{"compound": "rock salt NbN", "method": "PBE", "remark": "without LO-TO splitting", "highest zone-center phonon [cm⁻¹]": 376}
{"compound": "B1 AlN", "system": "-1.6% equibiaxial strain in (111)", "experimental value": "AlN (F-43m): highest zone-centre phonon = 646 cm⁻¹ (film, infrared spectroscopic ellipsometry)", "method": "MEAM (force field)", "remark": "without LO-TO splitting", "highest zone-center phonon [cm⁻¹]": 499}